Computed values

CrNbN2 in P3m1 by MACE-MPA-0 (machine-learned potential) -> elastic stiffness c44 55.35 GPa, Poisson's ratio (Voigt–Reuss–Hill average) 0.357, longitudinal sound speed in the polycrystalline material 6.416 km s⁻¹, transverse acoustic velocity vT in polycrystalline form 3.028 km s⁻¹, θD from elastic constants 450.5 K
Au by vdW-DF2 -> elastic stiffness c44 19.26 GPa, Poisson's ratio (Voigt–Reuss–Hill average) 0.441, longitudinal sound speed in the polycrystalline material 2.650 km s⁻¹, transverse acoustic velocity vT in polycrystalline form 0.864 km s⁻¹, θD from elastic constants 106.7 K; vs lab value: C44 = 45.4 GPa (single crystal, 0 K), Poisson's ratio = 0.42 (hard drawn), longitudinal speed of sound = 3240 m/s (293 K, hard-drawn), transverse speed of sound = 1200 m/s (293 K, hard-drawn), Debye temperature = 170 K (3-layer polytype, calorimetric, Debye curve fitted where Cm = half of 3R)